DFT results

When AgRh₇ (space group #225) ((001) biaxial strain, ε = +1.2%) is calculated with GFN1-xTB (tight binding), the cell volume per atom is 14.9 Å³ per atom.

We ran r2SCAN on SnCu₃In₂Sb₃ (space group #8) (+1.5% strain applied along the [010] axis) (remark: doubtful: the k-mesh, or the interpolation on it, may be too coarse) and found that its E(ε) − E(0) is 0.349 meV atom⁻¹ and its stress along the uniaxial loading direction (positive for tension) is 0.155 GPa.

When C₆N₄ (TCNE) (space group #221) is calculated with HSE06+D3(BJ), the computed bandgap is 4.67 eV.

We ran GW (G0W0@r2SCAN) on SnS2 (space group P-6m2) (remark: doubtful) and found that its absorption index k at 589 nm is 0.148.

When Ru₃Ti₃C₄ (space group #156) is calculated with HSE03, the computed direct gap Eg,dir is 0.497 eV.

We ran LDA on Ge₂SeTe (space group #8) (+3% (001) biaxial strain, out-of-plane dimension fixed) and found that its E(ε) − E(0) is 13.30 meV atom⁻¹ and its average of the two in-plane principal stresses (tension taken as positive) is 2.939 GPa.

We ran PBEsol+DMFT on Cr₂BaO₅ (space group #59) and found that its largest local d moment surviving at long times in the paramagnet is 1.922 μB and its largest instantaneous d-shell magnetic moment is 2.291 μB.

When AlInPSb (space group #115) is calculated with r2SCAN, the cell volume per atom is 27.3 Å³ per atom.

We ran r2SCAN on Sn5Te7 (space group P-3m1) and found that its D(E) averaged from about 0.4 eV below to about 0.4 eV above EF is 0.491 states/eV per atom.

We ran r2SCAN on Sn₂GePb (space group #122) (+1.5% uniaxial deformation along [001], cell otherwise fixed) and found that its mean NN distance is 2.747 angstrom, its d_min(Pb–first shell) is 2.922 angstrom and its longest Pb bond length in the first coordination shell is 2.922 angstrom.

We ran PBEsol on AuMn₃V₂ (space group #194) and found that its lowest zone-centre optic mode frequency (negative when imaginary) is 61.64 cm-1.

We ran PBEsol on Rh₃W (space group #194) and found that its D(E) averaged from about 0.2 eV below to about 0.2 eV above EF is 0.724 states/eV per atom.

When RhTa₄ (space group #87) ((001) biaxial strain, ε = -3%) is calculated with r2SCAN, the cell parameter a is 6.967 angstrom, the length of lattice vector c is 3.439 angstrom, the crystal density is 16.45 g cm⁻³, the mean NN distance is 2.787 angstrom, the d_min(Ta–first shell) is 2.787 angstrom and the longest Ta bond length in the first coordination shell is 2.800 angstrom.

We ran LDA on ZrTiSi2 (space group Pmm2) (remark: doubtful: it includes the strain energy of another functional's geometry) and found that its formation energy from the elements is -0.59 eV atom⁻¹.

When La2Ni4CuSi3 (space group P-4m2) (-1% biaxial strain in the (110) plane) is calculated with SevenNet-0 (machine-learned potential), the cell volume per atom is 16.1 Å³ per atom.

We ran LAK on SnHf₃C₄ (space group #6) (with the lattice vectors of Ge₃SnC₄) and found that its D(E) averaged from about 0.2 eV below to about 0.2 eV above EF is 0.472 states/eV per atom.

We ran PBEsol on HfCoNiSi3 (space group R3m) (+1% biaxial strain in the (0001) plane) and found that its computed bandgap is 0.00 eV.

When Cu3Mn4LuO12 (Im-3) is measured, a = 7.241 Å (295 K, neutron or synchrotron X-ray diffraction). When Cu₃Mn₄LuO₁₂ (space group #204) is calculated with r2SCAN, the crystal density is 6.790 g cm⁻³, the mean NN distance is 1.952 angstrom, the cell parameter a is 7.245 angstrom and the mean bond length between the Mn site and its 6 nearest neighbours is 1.919 angstrom.

When Mn3Co4 (space group I4/mmm) is calculated with MS1, the magnetic moment per atom is 2.16 Bohr magnetons per atom.

We ran PBEsol on Pt4BSi (space group C2/m) and found that its formation energy from the elements is -0.49 eV atom⁻¹.

When MoZrTiSe6 (space group Cm) is calculated with r2SCAN+rVV10, the mean bond length between the Mo site and its 6 nearest neighbours is 2.574 angstrom.

We ran SevenNet-l3i5 (machine-learned potential) on In₂ZnS₂TeSe (space group #1) and found that its K0 is 30 GPa.

When LaNa₃As₂ (space group #164) is calculated with PBEsol, the formation energy from the elements is -0.71 eV atom⁻¹.

We ran r2SCAN on Sc4AsSb2Bi (space group P2/m) and found that its formation energy from the elements is -1.15 eV atom⁻¹.

We ran r2SCAN on Mg3TaAu4 (space group P4/mmm) and found that its formation energy from the elements is -0.42 eV atom⁻¹.

We ran MACE-MPA-0 (machine-learned potential) on Rh2RuAl4 (space group R3m) and found that its lowest zone-centre optic mode frequency (negative when imaginary) is 43.09 cm-1.

We ran PET-OMat-S (machine-learned potential) on Au₄S₃ (space group #141) and found that its cell volume per atom is 24.2 Å³ per atom.

When Sn₄Rh₅CoY₄ (space group #6) is calculated with PET-OMat-S (machine-learned potential), the K0 is 107 GPa.

We ran PBEsol on wurtzite MgSe (space group P63mc) (-2.25% uniaxial strain along [11-20], other dimensions held) and found that its orientationally averaged effective hole mass (harmonic average) is 0.554 m_e, its E(ε) − E(0) is 3.021 meV atom⁻¹ and its stress along the uniaxial loading direction (positive for tension) is -1.617 GPa.

We ran PBEsol on PtRu₂Nb (space group #123) and found that its cell volume per atom is 14.5 Å³ per atom.

When LaCrO3 (space group Imma) is calculated with PBEsol (remark: doubtful), the electron effective mass is 0.85 m_e.

We ran BLYP on Hg₃PbS₄ (space group #215) (remark: doubtful) and found that its one-third of the trace of the high-frequency dielectric tensor is 8.986 and its mean long-wavelength refractive index is 2.998.